Simulation summary

| formula | space group | case | theory | remark | result | experiment |
|---|---|---|---|---|---|---|
| 2H-Si$_{0.5}$Ge$_{0.5}$ | - | - | PET-MAD-S 1.6 (machine-learned potential) | - | Hill shear modulus 48.92 GPa; modulus of elasticity (Hill average) 122.0 GPa; elastic stiffness constant C$_{11}$ 151.3 GPa; elastic stiffness constant C$_{12}$ 53.02 GPa; elastic stiffness constant C$_{13}$ 33.35 GPa; elastic stiffness constant C$_{33}$ 180.1 GPa | - |
| In$_{7}$FeSe$_{8}$ | Cm | far pair | LDA | doubtful: it includes the strain energy of another functional's geometry | pair binding energy (negative = bound) -0.365 eV | - |
| WO$_{2}$Cl$_{2}$ | Cc | - | r²SCAN+rVV10 | - | unit cell dimension a 14.49 Å; b 3.868 Å; c-axis length 7.620 Å; ρ 4.620 g/cc; average nearest-neighbour interatomic distance 1.973 Å; β angle of the conventional unit cell 105.2 ° | WO2Cl2 (phase not stated): density 4.67 g/cm³ |
| CoPdNi | C2/m | (100)-oriented surface, 21.3 Å film | HISS | - | magnetization M 1.12 μ_B/atom | - |
| Cu2ZnGeS2Te2 | Fmm2 | - | r²SCAN | - | unit cell dimension a 7.925 Å; b 8.093 Å; c-axis length 11.30 Å | - |
| Ir3Rh | I4/mmm | (100) surface, 5.7 Å film | BLYP | doubtful | near-Fermi-level density of states (DOS, window half-width ≈ 0.2 eV) 1.346 states/eV per atom | - |
| Nb2In5 | P4/mbm | (100) surface, 10.0 Å film | HSE12s+SOC | - | near-Fermi-level density of states (DOS, window half-width ≈ 0.2 eV) 0.617 states/eV per atom | - |
| Bi4S3Se3 | Pmc21 | (110) surface, 7.8 Å film | GGA-PBEsol | - | surface energy σ 0.39 J/m2 | - |
| Mg$_{2}$Cd$_{4}$SSe$_{5}$ | Pm | $\mathrm{V_{Se}}^{0}$ (site 5 of 5), 48-atom cell, from the pure elements | r²SCAN | - | E$_{form}$ 3.83 eV | - |
| ScMnSi | - | film, in (100) orientation,, about 8 Å thick (on the ordered crystal's own axes), with Fe for the outermost Mn | GGA-PBEsol | - | near-Fermi-level density of states (DOS, window half-width ≈ 0.2 eV) 0.798 states/eV per atom; spin polarisation in the vicinity of the Fermi level -11.98 %; largest on-site spin moment 1.906 Bohr magnetons | - |
| ordered Cs$_{0.2}$K$_{0.8}$H | C2/m | - | GAM | - | electron band mass 0.60 m₀ | - |
| Ge2SeTe | Cm | (010) surface, 10.1 Å film | vdW-DF3-opt2 | - | VBM depth below vacuum 5.12 eV | - |
| ordered Sc$_{2}$In$_{0.5}$Ga$_{0.5}$N | P-6m2 | $\mathrm{S_{N}}$, 1 in 8 | r²SCAN+SOC | - | near-Fermi-level density of states (DOS, window half-width ≈ 0.4 eV) 0.449 states/eV per atom | - |
| In2MnZr2S6 | C2/m | (010) surface, 5.4 Å film | r²SCAN | not the ground state | CBM depth below vacuum 4.44 eV | - |
| Sr2LaInTe4 | P2/m | I substituting for Te (next to 2 In, 1 La and 3 Sr), 1 in 16 | GGA-PBEsol | doubtful | cell spin magnetic moment 0.316 Bohr magnetons; largest on-site spin moment 0.026 Bohr magnetons | - |
| ordered W$_{0.6}$Mo$_{0.4}$S$_{2}$ | Cm | 2D form, 1 layer | r²SCAN+D3(BJ) | - | VBM depth below vacuum 6.01 eV | - |
| InAlGaSe$_{3}$ | Cm | - | HSE06+D3 | - | ρ 4.630 g/cc; average nearest-neighbour interatomic distance 2.472 Å; unit cell dimension a 17.18 Å; b 3.828 Å; c-axis length 10.20 Å; β angle of the conventional unit cell 106.3 ° | - |
| AmP | Fm-3m | - | rVV10 | - | volume 24.2 Å^3/atom | volume 23.29 Å³/atom (diffraction) |
| Co3Ag2 | P3m1 | - | PBEsol+DMFT | - | largest long-lived d-shell local moment in the paramagnetic state 1.655 Bohr magnetons; largest equal-time local magnetic moment of any d shell 1.879 Bohr magnetons | - |
| NbRh | Pmma | Ti substituting for Nb (site 2 of 2), 1 in 12 | r²SCAN+SOC | doubtful: the cells may differ in a second way, such as a distortion that only some of them made, so their differences needn't come from the stated change | near-Fermi-level density of states (DOS, window half-width ≈ 0.4 eV) 0.678 states/eV per atom | - |
| Ag$_{5}$Cu$_{2}$ | I4/mmm | $\mathrm{Mg_{Ag}}$ (site 3 of 3), 1 in 25 | r²SCAN | doubtful: the k-mesh, or the interpolation on it, may be too coarse | unit cell dimension a 2.898 Å; c-axis length 26.07 Å | - |
| Cs$_{2}$IrOCl$_{5}$ | Cmcm | (001)-oriented surface, 12.9 Å film | LDA | doubtful: it includes the strain energy of another functional's geometry | surface energy σ 0.17 J/m2 | - |
| SrAs$_{2}$O$_{6}$ | P6$_{3}$/mcm | (10-11)-oriented surface, 3.9 Å film | GGA-PBEsol | - | surface energy σ 0.70 J/m2 | - |
| CaHfO$_{3}$ | R-3 | (11-20)-oriented surface, 11.0 Å film | LDA | - | calculated energy gap 3.82 eV | - |